DFT results

- GeSi2N4 [P21/m]: GFN1-xTB (tight binding) average volume per atom 11.8 Å³/atom
- MoWNbSi6 [Fmm2], -1.2% biaxial strain in the (001) plane: r2SCAN average volume per atom 13.5 Å³/atom
- Ir2Cu [I4/mmm]: PBE average volume per atom 13.9 Å³/atom
- Mo2W2NbTa [Amm2], -1.6% biaxial strain in the (100) plane: MACE-MPA-0 (machine-learned potential) average volume per atom 16.3 Å³/atom
- SiGe [P-3m1], -3% uniaxial strain along [0001]: Tersoff (force field) average volume per atom 20.9 Å³/atom
- Ge2SnMgO4 [P4mm]: LDA average volume per atom 14.6 Å³/atom
- Sr2MgIrO6 [Fm-3m]: LDA average volume per atom 11.7 Å³/atom
- zirconium orthogermanate (ZrGeO4) [P2/c]: PBEsol average volume per atom 12.6 Å³/atom; vs measured: ZrGeO4 (I41/a): volume = 10.41 Å³/atom (diffraction)
- NiRu2 [P-3m1]: LDA average volume per atom 12.3 Å³/atom
- MgReS4 [P2/m]: PBEsol average volume per atom 17.4 Å³/atom
- MoNbV2O8 [Cmmm], -2% biaxial strain in the (100) plane: PBE average volume per atom 10.5 Å³/atom
- ScPb2SbO6 [Fm-3m]: PBEsol average volume per atom 13.2 Å³/atom